Formula & Space group & System & Functional & Remark & Result & experimental value \\
\hline
monoclinic Pt$_{2}$CoNi & #10 & - & PBE & doubtful: it includes the strain energy of another functional's geometry & ΔE$_{f}$ -0.01 eV/atom & - \\
orthorhombic Pt$_{3}$Zn$_{3}$Sn$_{2}$ & #25 & - & PBEsol & doubtful & unit cell dimension c 5.779 Å & - \\
anatase-type SnO2 & I41/amd & -1% uniaxial strain along [110] & PBEsol & - & average transverse strain 0.401 % & - \\
Pt5Co4Pd & P4/m & - & PBEsol & - & mass density 16.21 g/cc; avg. NN distance r$_{NN}$ 2.550 Å; lattice constant a 7.091 Å; unit cell dimension c 2.684 Å; mean first-shell distance ⟨R⟩ for the Pt site 2.778 Å & - \\
Ga2AlN3 & P3m1 & - & PET-OMAD-S (machine-learned potential) & - & ΔE$_{f}$ -0.90 eV/atom & - \\
monoclinic SnGe$_{3}$Si$_{2}$N$_{8}$ & #6 & applied [001]–[010] shear of +1.5% & PBE & - & avg. NN distance r$_{NN}$ 1.802 Å; minimum distance from N to its nearest neighbors 1.702 Å; distance from N to its farthest first-shell neighbor 2.033 Å & - \\
cubic SnS$_{2}$ & #205 & - & r2SCAN+D3(BJ) & doubtful: it includes the strain energy of another functional's geometry & ΔE (vs. Fd$\bar{3}$m phase) 237.8 meV atom⁻¹ & - \\
orthorhombic Ba$_{2}$ZrTiO$_{6}$ & #25 & - & PBE & - & volume 14.3 Å³ per atom & - \\
orthorhombic RhCo$_{11}$ & #25 & at a pressure of 20 GPa & PBEsol & - & DOS within ~0.4 eV of E$_{F}$ 1.128 states/eV per atom; spin polarisation of the electronic states near the Fermi level -12.92 %; largest single-site spin moment (m$_{max}$) 1.572 μ_B & - \\
SiGe & Pmma & at 3 GPa & Tersoff (force field) & - & volume 20.6 Å³ per atom & - \\
monoclinic BaPSe$_{3}$ & #14 & - & GLLB-SC & - & calculated band-gap energy 3.72 eV & - \\
orthorhombic SnGe$_{5}$ & #44 & (100) biaxial strain, ε = +2.4% & PBEsol & - & volume 25.6 Å³ per atom & - \\
monoclinic SnGe$_{3}$Se$_{3}$Te & #6 & - & SCAN & - & m$_{h}$* (harmonic average over directions) 0.235 m₀ & - \\
orthorhombic HfZrTi$_{2}$Se$_{8}$ & #21 & (010) plane strained biaxially by -2.25%, remaining dimensions unchanged & r2SCAN & - & ΔE vs. the undeformed cell 17.86 meV atom⁻¹; direction-averaged in-plane stress σ$_{ip}$ (positive for tension) -5.258 GPa & - \\
ZrTa5CN5 & P3m1 & - & PET-MAD-S 1.6 (machine-learned potential) & - & shear modulus (VRH average) 178.4 GPa; Hill-averaged Young's modulus 434.9 GPa; c$_{11}$ 501.0 GPa; c$_{12}$ 181.5 GPa; c$_{13}$ 94.70 GPa; c$_{33}$ 574.7 GPa & - \\
orthorhombic MgHgSeTe & #25 & - & PET-OMAD-S (machine-learned potential) & without LO-TO splitting & highest Γ-point phonon frequency 269 cm^-1 & - \\
β-Cu$_{2}$HgI$_{4}$ & #121 & - & GFN1-xTB (tight binding) & - & shear modulus (VRH average) 11.50 GPa; Hill-averaged Young's modulus 28.60 GPa; c$_{11}$ 27.69 GPa; c$_{12}$ 13.41 GPa; c$_{13}$ 13.78 GPa & - \\
orthorhombic HgGa$_{2}$As$_{2}$ & #65 & - & LDA & - & ΔE$_{f}$ 0.06 eV/atom & - \\
orthorhombic PdPt$_{2}$Te$_{3}$ & #36 & (001) biaxial strain, ε = -1% & revPBE & - & calculated band-gap energy 0.00 eV & - \\
ZrTi3Si4 & Pmmm & - & PBE & doubtful: it includes the strain energy of another functional's geometry & ΔE$_{f}$ -0.49 eV/atom & - \\
rhombohedral LiHV$_{2}$O$_{6}$ & #146 & - & PBEsol & doubtful: it includes the strain energy of another functional's geometry & ΔE$_{f}$ -1.99 eV/atom & - \\
cubic Ba & #229 & - & r2SCAN & - & volume 65.1 Å³ per atom & volume 62.50 Å³/atom (5 K, diffraction) \\
MgPbSn2O6 & P4/mmm & - & PBE & - & calculated band-gap energy 1.77 eV & - \\
SrCaZr2O6 & P4/mmm & - & LDA & - & calculated band-gap energy 3.23 eV & - \\